First-principles data

a fit to the RPA's screening (on r²SCAN's bands) predicts that LiAl3GeSb2 in P3m1 has a range-separation parameter μ of 1.13 Å⁻¹.
r²SCAN+rVV10 predicts that MgGe4Se5 in R-3m has a formation energy per atom of -0.4 eV per atom.
HSE predicts that CuCdO2 in P4/mmm (carriers: holes) (remark: without spin-orbit coupling) has a hole mass m_h along the lowest-mass direction with the HSE06 hybrid functional of 0.50 m_0, a HSE06 hole DOS mass of 5.35 m_0, an assured hole density-of-states effective mass (HSE06) of 5.34 m_0, a valence-band N_v*K* at the HSE06 level of 19.4, an assured valence-band Fermi surface complexity factor N_v*K* from HSE06 of 19.4 and a minimum vertical separation between the two highest valence bands near the VBM (HSE06) of 0.10 eV.
r²SCAN+rVV10 predicts that WSe2(0001) surface in P-6m2 has a surface energy per unit area of 0.2 J/m2.
LDA gives AcSn3(221) surface in Pm-3m a surface energy per unit area of 0.7 J/m2.
r²SCAN predicts that RuSi in Pnma (spin-orbit: if heavy) has a 300 K resistivity of 8-nm-wide square nanowires from r2SCAN, corrected for spin-orbit interaction where applicable of 48.8 μΩ cm.
r²SCAN predicts that TmZr3 in Pm-3m has a density of 7.48 g/cm³, an E_hull (compound itself excluded from the hull) of 123 meV atom⁻¹ and a density of states at the Fermi energy of 1.60 per eV per atom.
r²SCAN predicts that alpha-NbO2 has a volume per atom of 12 Å^3/atom. Experimentally, it has a volume of 11.72 Å³/atom (diffraction).
r²SCAN predicts that YCo2B2 in I4/mmm has an ω_max(Γ) without LO-TO splitting of 606 cm⁻¹, a min. optical phonon freq. of 160 cm⁻¹ and an RMS phonon frequency of 391 cm⁻¹.
a fit to the RPA's screening (on r²SCAN's bands) predicts that CsKSb in Pnma has a range-separation parameter μ of 1.06 Å⁻¹.
r²SCAN predicts that Ca2NbO4(101) surface in Pbam has an IP of 2.2 eV.
r²SCAN+U predicts that Ni4TaNb4Sb3O24 in Cmm2 has a maximum local moment m_max of 1.71 μ_B, a μ_0M of 0.00 T and a ferromagnetic stabilization energy relative to the lowest competing magnetic order of -5 meV per magnetic atom.
r²SCAN+rVV10 gives anti-ThCr2Si2-type La2BiO2(103) surface a work function of 2.9 eV.
r²SCANh predicts that MgIn2GeN4 in Pc has an optical dielectric constant of 5.54, a frequency of the softest optical mode at the Brillouin-zone center of 104 cm⁻¹ and a wavenumber of the highest vibrational mode at the Brillouin zone center with TO–LO splitting of 760 cm⁻¹.
r²SCAN predicts that Mg10N in C2/m has a magnetic moment of 0.0 Bohr magnetons per atom.
r²SCAN, from the Fermi surface gives MoNCl in Pmmn a mean plasma energy ħω_p of 3.74 eV.
r²SCAN gives Ta3VMo2Si12 in C222 a formation energy per atom of -0.4 eV per atom.
r²SCAN gives Cs4K2Ti2O7 in P2_1/c a magnetic moment of 0.0 Bohr magnetons per atom.
GGA-PBEsol predicts that ScTi2Os3(101) surface in P4/mmm has a work function of 3.8 eV.
r²SCAN gives Nd4Zn12PbSnGe4 in Pmm2 a formation energy per atom of -0.4 eV per atom.
r²SCAN gives Mg4Cu15Ag5CdZn15(01-15) surface in R-3m a surface energy per unit area of 1.0 J/m2.
r²SCAN gives Ca5In2Sb2P4 in Pbam a rigidity modulus of 30 GPa and an E-modulus of 75 GPa.
r²SCAN gives LuCoTe in F-43m a theoretical band gap E_g of 1.0 eV.
r²SCAN+rVV10 predicts that Ca3SnTe4(110) surface in Pm-3m has a surface energy per unit area of 0.6 J/m2.